First-principles data

crystal  space group  case  functional  result  measured
rock-salt cadmium sulfide  -  initially in the B1 phase  PBE+D3(BJ)  density 5.992 g/cm³; mean distance to the nearest neighbour 2.715 Å; lattice constant a 5.430 Å; shortest distance from Cd to another atom 2.715 Å  a = 5.464 Å (powder); CdS (greenockite, P63mc): density 4.9 g/cm³ (298 K)
NaOs₂O₆  Fd3̄m, no. 227  -  DFT-PBEsol  density 6.544 g/cm³; mean distance to the nearest neighbour 2.030 Å; lattice constant a 10.05 Å; mean distance from the Na site to its 6 nearest neighbours 3.105 Å  -
WTiS₃Te  P3m1, no. 156  -  PBE+D3(BJ)  density 6.561 g/cm³; mean distance to the nearest neighbour 2.471 Å; lattice constant a 3.315 Å; lattice constant c 12.11 Å; mean distance from the Ti site to its 6 nearest neighbours 2.431 Å  -
Sb₃Al₂N₂P₃  R3m, no. 160  at a pressure of 2.5 GPa  DFT-PBEsol  density 4.598 g/cm³; mean distance to the nearest neighbour 2.232 Å; mean distance from the Sb site to its 4 nearest neighbours 2.620 Å  -
K₂NaCl₃  P3m1, no. 156  P3m1 ordering, 33% unlike pairs  DFT-PBE  density 1.974 g/cm³; mean distance to the nearest neighbour 3.044 Å  -
Li₄SrS₂Br₂  P4/mmm, no. 123  -  DFT-PBE  density 2.621 g/cm³; mean distance to the nearest neighbour 2.558 Å; lattice constant a 4.457 Å; lattice constant c 10.82 Å; mean distance from the S site to its 4 nearest neighbours 2.358 Å  -
CsCl-type AlRu  -  -  DFT-r2SCAN  density 8.019 g/cm³; mean distance to the nearest neighbour 2.582 Å; lattice constant a 2.982 Å; mean distance from the Ru site to its 8 nearest neighbours 2.582 Å  density 7.87 g/cm³ (CsCl type (B2), theoretical density), a = 2.992 Å (quoted from Fleischer et al.)
B2 AuMg  Pm-3m  +2.4% uniaxial strain along [001]  DFT-PBE  density 10.15 g/cm³; mean distance to the nearest neighbour 2.866 Å; shortest distance from Au to its first shell of neighbours 2.866 Å; longest distance from Au to its first shell of neighbours 2.866 Å; mean transverse strain -0.957 %  -